DFT results

Within HSE06 with independent particles, at long wavelengths, Cu2InAlS4 (I-4, No. 82) (wavelength: 589) is found to have a long-wavelength refractive index (HSE06-IPA) of 2.41 and a zero-frequency IPA birefringence from the HSE06 band structure of 0.012.
perovskite potassium trifluoromagnesate (wavelength: 165) was studied in HSE06 with independent particles, at long wavelengths, where its long-wavelength refractive index (HSE06-IPA) equals 1.40 and its zero-frequency IPA birefringence from the HSE06 band structure equals 0.000. Measurements on KMgF3 (Pm-3m) find a refractive index of 1.404 (powder, at 589 nm, grain immersion).